Crystal & Symmetry & Case & expt. & Method & Remark & Result \\
\hline
Ca5Cu6O12 & P2/c & - & - & r2SCAN+U & - & calculated density 4.58 g/cm3; energy relative to competing phases 2 meV atom⁻¹ \\
KBiP2S6 & P21 & (10-1) facet & - & r2SCAN+rVV10 & - & surface energy σ 0.27 J/m2 \\
Fe13Ge2 & P-1 & - & - & PBEsol & - & heat of formation -0.04 eV atom⁻¹ \\
CeCuIn & P-62m & - & - & r2SCAN & - & calculated density 7.77 g/cm3; energy relative to competing phases -10 meV atom⁻¹; cohesive energy 3.82 eV atom⁻¹; DOS at EF 0.82 per eV per atom \\
Mn3FeGe2 & Ibam & - & - & r2SCAN & - & heat of formation -0.16 eV atom⁻¹ \\
Li3MnNb4O12 & P1 & - & - & r2SCAN & - & net spin moment 0.20 μ_B/atom \\
CoSn & P213 & - & CoSn (P6/mmm): band gap = 0 eV (metallic, no gap) & r2SCAN+DMFT at 600 K with a fixed double counting, paramagnetic & - & PM-state E_gap (DMFT) 0.0 eV \\
SnS2 & Fd-3m & (111) facet & - & r2SCAN & - & surface energy σ 0.38 J/m2 \\
Mn2RuAl3 & Pmma & - & - & r2SCAN & - & K0 116 GPa \\
MgPt3O6 & Cmmm & - & - & r2SCAN & - & calculated density 10.46 g/cm3; energy relative to competing phases -42 meV atom⁻¹; cohesive energy 4.71 eV atom⁻¹ \\
Co3TeO6 & C2/c & - & - & r2SCAN+U & - & E(lowest non-altermagnetic order) − E(lowest altermagnetic order) -2.1 meV per magnetic atom \\
Mn3Pd7 & C2/m & (100) surface & - & r2SCAN & - & surface energy σ 1.70 J/m2 \\
Co2As2O5 & P-1 & - & - & r2SCAN+U & - & heat of formation -1.35 eV atom⁻¹ \\
R-Nb2O5 & - & - & Nb2O5 (U3O8 type): band gap = 3.3 eV & G0W0 with the Bethe-Salpeter equation (from r2SCAN) & estimated for the indirect exciton, with the direct one at 3.85 eV & calculated optical band gap (G0W0-BSE) 3.24 eV \\
K2NaSb & Cmcm & - & - & HSE06 & - & calculated minimum direct band gap 0.88 eV \\
Mn3W(PO4)6 & R3 & - & - & derived from the RPA on the spins' coupling (on r2SCAN+U's orbitals) & - & ΔE_RPA = E(FM) − E(lowest antiparallel order) 8.7 meV per magnetic atom \\
PdCr2O6 & Pnnm & - & - & r2SCAN & - & net spin moment 0.00 μ_B/atom \\
Mg3NiO4 & Pm-3m & - & - & HSE06 & - & heat of formation -2.48 eV atom⁻¹ \\
Bi2NiO6 & P42/mnm & - & - & G0W0@HSE06 & - & G0W0/HSE06 lowest spin-allowed direct bandgap 0.7 eV; CBM exchange splitting (G0W0, HSE06 starting point) 0.00 eV; bandgap from single-shot GW on top of HSE06 0.67 eV; exchange splitting of the valence band maximum from G0W0 on top of HSE06 0.00 eV \\
Fe15Co & Pm-3m & - & - & r2SCAN & - & net spin moment 2.57 μ_B/atom \\
Sr2OsH6 & Fm-3m & - & - & AFQMC on the volume (against r2SCAN) & - & AFQMC volume correction -2.4 % \\
BaCuV2O7 & Pnma & - & - & r2SCAN+U & the magnetic order is undecided & net spin moment 0.09 μ_B/atom \\
FeB-type YNi & - & - & volume = 20.34 Å³/atom (diffraction) & r2SCAN & - & atomic volume 20.1 Å^3/atom \\
CaZrAs2 & R-3m & - & - & r2SCAN, harmonic & - & lowest Γ-point optical phonon frequency (r2SCAN, negative if imaginary) 129 cm-1; highest q = 0 phonon frequency from the analytic part of the r2SCAN dynamical matrix 230 cm-1; lowest wavenumber of the cell-doubling phonons calculated with r2SCAN (negative if imaginary) 64 cm-1; frequency of the most unstable phonon mode from r2SCAN (negative, or 0 if all modes are stable) 0 cm-1; highest frequency in the r²SCAN phonon dispersion 246 cm-1; mean vibrational frequency from the r²SCAN functional 161 cm-1 \\